## GeO2 (space group P43212)
DFT (PBEsol) results
V/N: 15 Å3/atom
experimental value: GeO2 (P42/mnm): volume 9.22 Å³/atom (diffraction)

## cubic strontium disilicide(001) surface, 9.7 Å slab
hybrid DFT (HSE06) results
work function Φ: 3.8 eV

## Ga2Al4As2PSb3 (space group Pm), neutral Sb vacancy (site 3 of 3), 48-atom cell
DFT (PBEsol) results
average outward displacement of the defect's nearest neighbors: -0.502 Å
largest host-atom relaxation distance: 0.717 Å

## trigonal Mo1 Nb1 S2 Se2 (space group P3m1, #156), neutral antisite molybdenum on the niobium sublattice (MoNb), calculated in a cell of 24 atoms
GFN1-xTB (tight binding) results
density of states within about 0.4 eV of the Fermi energy: 0.407 states/eV per atom

## cubic Li1 Pd2 Sn1 (space group Fm-3m, #225), neutral antisite tin on the lithium sublattice (SnLi), calculated in a cell of 32 atoms
DFT (PBE) results
remark: doubtful
density of states within about 0.4 eV of the Fermi energy: 0.399 states/eV per atom

## orthorhombic ordered Sn0.1Ge0.1Si0.8C (space group C222, #21)
GFN1-xTB (tight binding) results
incompressibility: 196 GPa

## beta-gallia(100) surface, 6.1 Å slab
DFT (PBEsol) results
EA: 5.2 eV
experimental value: electron affinity 4 eV (single crystal, (100) face, photoemission spectroscopy)

## tetragonal Cd2 Se3 Zn1(100) surface (space group I-4m2, #119), 4.3 Å slab
DFT (PBE) results
EA: 3.8 eV

## InSb (indium monoantimonide), (110) slab, around 11 Å in thickness
PBE0@PBE results
computed energy gap: 1.7 eV

## trigonal As1 Ni1 Pd1 (space group P31m, #157), neutral palladium vacancy defect (VPd), calculated in a cell of 27 atoms
DFT (r2SCAN) results
density of states within about 0.4 eV of the Fermi energy: 0.546 states/eV per atom

## monoclinic ordered Zr0.25Hf0.75O2 (space group P2/m, #10), oxygen-site chlorine (ClO) (site 3 of 4), site fraction 1/16
DFT (r2SCAN) results
remark: doubtful
computed widest gap in the density of states around EF: 3.199 eV

## Sc2InGaO6 (space group R3)
SevenNet-l3i5+D3(BJ) (machine-learned potential) results
polycrystalline shear wave velocity: 3.623 km/s
θD^el: 534.1 K

## Fe3Ni2, (0001) film, about 8 Å thick ({111} on the underlying cubic axes)
WC results
net magnetic moment μ: 2.0 μ_B/atom

## trigonal ordered Sn0.5Si0.5C (space group P3m1, #156), silicon-site antimony (SbSi) (site 1 of 2), site fraction 1/8
SCAN results
remark: doubtful: it includes the strain energy of another functional's geometry
energy of substitution: 3.2 eV

## Ga1 S4 Sb3 Te2, ultrathin sheet
DFT (PBEsol) results
computed energy gap: 0.5 eV

## monoclinic ordered GaAs0.5P0.5(010) surface (space group Cm, #8), 17.6 Å slab
DFT (PBE) results
EA: 3.7 eV